Simulation summary

VNb3C3Si in P3m1, no. 156; MACE-MPA-0 (machine-learned potential); cell volume per atom: 12.0 Å3/atom
ordered Zr0.75Ti0.25S2 in P-43m, no. 215; PBEsol; cell volume per atom: 19.5 Å3/atom
WNb3O8 in Immm, no. 71, at a pressure of 5 GPa; PBEsol; cell volume per atom: 11.3 Å3/atom
In3GaPAs3 in R3m, -3% uniaxial strain along [11-20]; PET-OMAD-S+D3(BJ) (machine-learned potential); cell volume per atom: 25.1 Å3/atom
ordered Hg0.4Zn0.6S0.8Se0.2 in R3m, no. 160; Stillinger-Weber (force field); cell volume per atom: 22.3 Å3/atom
Zn3LuPAs2 in P-6m2, no. 187, under uniaxial strain of +1% in the [0001] direction; rev-vdW-DF2; cell volume per atom: 25.7 Å3/atom
InGa2P3 in Cm; PBE; cell volume per atom: 22.7 Å3/atom
rutile-type WO2; WC; cell volume per atom: 11.0 Å3/atom [experiment: WO2 (P21/c): volume = 11.09 Å³/atom (diffraction)]
ordered Hf0.5Zr0.5B in Pmc21, no. 26; PET-MAD-S 1.6 (machine-learned potential); cell volume per atom: 13.2 Å3/atom
zinc-blende AlAs in F-43m, no. 216, (110)-plane biaxial strain: -0.8%; PBE; cell volume per atom: 23.3 Å3/atom [experiment: unstrained AlAs (F-43m): volume = 22.67 Å³/atom (diffraction)]
ScRuPd in Imma; MACE-MPA-0 (machine-learned potential); cell volume per atom: 17.1 Å3/atom
Zr2CN in P-3m1; PBEsol; cell volume per atom: 12.3 Å3/atom
Pt3GeSi in Cmcm, no. 63, (001)-plane biaxial strain: -1%; MACE-MPA-0 (machine-learned potential); cell volume per atom: 15.6 Å3/atom
PdNi in R-3m, no. 166; PBEsol; cell volume per atom: 12.7 Å3/atom
α-Ta5Si3 in I4/mcm, no. 140, (001)-plane biaxial strain: +1.6%; r²SCAN; cell volume per atom: 16.1 Å3/atom [experiment: unstrained Ta5Si3 (I4/mcm): volume = 15.44 Å³/atom (diffraction)]
BiSb in Fm-3m, no. 225; PBE; cell volume per atom: 32.7 Å3/atom